DFT results

Within DFT-PBEsol, KAlSe$_{2}$ (I$\bar{4}$2d) is found to have a volume per atom of 28.1 Å^3/atom. Au$_{3}$GeS$_{4}$ (I$\bar{4}$2m) was studied in DFT-PBEsol, where its volume per atom equals 21.3 Å^3/atom. Within DFT (LDA), 4H-SnS2 (P63mc) (at 2 GPa) is found to have a volume per atom of 20.6 Å^3/atom. Within DFT (r2SCAN), CoMoN$_{2}$ (P6$_{3}$mc) is found to have a volume per atom of 10.3 Å^3/atom. Within DFT (r2SCAN), ZrCuAl$_{5}$ (P4/mmm) is found to have a volume per atom of 16.6 Å^3/atom. Within optB88-vdW, NaPbIrH6 (P3m1) is found to have a volume per atom of 11.5 Å^3/atom. ScLiO$_{2}$ (P6$_{3}$/mmc) was studied in DFT (r2SCAN), where its volume per atom equals 12.5 Å^3/atom. In the lab, ZrGeO4 (I41/a) shows a volume of 10.41 Å³/atom (diffraction). ZrGeO$_{4}$ (Cmmm) was studied in DFT (r2SCAN), where its volume per atom equals 11.1 Å^3/atom. ordered Hf$_{0.5}$Zr$_{1.5}$P (I4mm) was studied in DFT (r2SCAN), where its volume per atom equals 18.3 Å^3/atom. When unstrained Cu2HgSnSe4 (I-42m) is measured, the volume is 24.25 Å³/atom (diffraction). stannite Cu$_{2}$HgSnSe$_{4}$ (+1.5% uniaxial strain along [110]) was studied in DFT (r2SCAN), where its volume per atom equals 24.8 Å^3/atom. KSe$_{8}$ (I$\bar{4}$m2) was studied in DFT-PBEsol (remark: doubtful: it relaxed to a cell whose proportions differ from the given one's by over 8%), where its volume per atom equals 33.7 Å^3/atom. Within vdW-DF2, ordered Zn$_{0.75}$Cd$_{0.25}$O (Pmmm) is found to have a volume per atom of 11.9 Å^3/atom. PtV2S4Se2 (C2/m) was studied in r²SCAN+D3(BJ), where its volume per atom equals 18.3 Å^3/atom. Within r²SCAN+rVV10, ScZrRuCo (P4mm) is found to have a volume per atom of 16.1 Å^3/atom. Within MACE-MPA-0 (machine-learned potential), Ba$_{2}$ScO$_{3}$ (Immm) (+1.5% uniaxial strain along [001]) is found to have a volume per atom of 19.6 Å^3/atom. Be$_{2}$Pb$_{2}$PAs$_{3}$ (C2) was studied in DFT-PBEsol, where its volume per atom equals 22.3 Å^3/atom. Within DFT-PBEsol, TiNbRu$_{2}$ (Fm$\bar{3}$m) is found to have a volume per atom of 14.8 Å^3/atom. When TiN (Fm-3m) is measured, the volume is 9.51 Å³/atom (diffraction). TiN was studied in DFT-PBEsol, where its volume per atom equals 9.3 Å^3/atom. Within MACE-MPA-0 (machine-learned potential), SrLaSi$_{2}$ (Pmc2$_{1}$) is found to have a volume per atom of 26.3 Å^3/atom. MgCu2GeSe4 (I-42m) was studied in HISS, where its volume per atom equals 22.6 Å^3/atom. Ce2TiAlO6 (R-3) was studied in HISS, where its volume per atom equals 11.4 Å^3/atom. Experimentally, AgGaSe2 (I-42d) at ambient pressure has a volume of 24.26 Å³/atom (diffraction). Within MACE-MPA-0 (machine-learned potential), chalcopyrite AgGaSe$_{2}$ (at 3 GPa) is found to have a volume per atom of 24.4 Å^3/atom. Within DFT (r2SCAN), Ca$_{2}$AgInSe$_{4}$ (I$\bar{4}$2m) is found to have a volume per atom of 31.7 Å^3/atom. When GaN (P63mc) is measured, the volume is 11.52 Å³/atom (diffraction). wurtzite GaN (P63mc) was studied in PET-OMAD-S (machine-learned potential), where its volume per atom equals 11.4 Å^3/atom. Within DFT (r2SCAN), InAl3Sb4 (I-42m) is found to have a volume per atom of 30.8 Å^3/atom. Cd$_{2}$HgSSe$_{2}$ (Cmc2$_{1}$) was studied in DFT (r2SCAN), where its volume per atom equals 27.9 Å^3/atom. Within DFT (r2SCAN), In$_{5}$NP$_{3}$As (Imm2) (-3% uniaxial strain along [100]) is found to have a volume per atom of 23.6 Å^3/atom. MgSnO$_{3}$ (C2/m) was studied in DFT-PBEsol, where its volume per atom equals 11.8 Å^3/atom. HfGe (P63/mmc) was studied in SevenNet-0 (machine-learned potential) (remark: doubtful: it relaxed to a cell whose proportions differ from the given one's by over 8%), where its volume per atom equals 20.2 Å^3/atom. In the lab, unstrained TaS2 (Fmm2) shows a volume of 35.06 Å³/atom (diffraction). 4Hb-TaS$_{2}$ (+1% biaxial strain in the (0001) plane) was studied in rVV10, where its volume per atom equals 20.1 Å^3/atom. Within rSCAN, LaYS$_{2}$ (R3m) is found to have a volume per atom of 23.6 Å^3/atom. YTa2Si2C (P4/mmm) was studied in SCAN+rVV10, where its volume per atom equals 16.5 Å^3/atom.